DFT results

crystal; space group; observed; theory; result
B2 ScIr; Pm-3m, cubic; a = 3.205 Å (CsCl type); DFT-r2SCAN; cell length a 3.211 Å
1T-PtS2; P-3m1; volume 18.26 Å³/atom (diffraction); r2SCAN+D4; average volume per atom 18.9 Å³/atom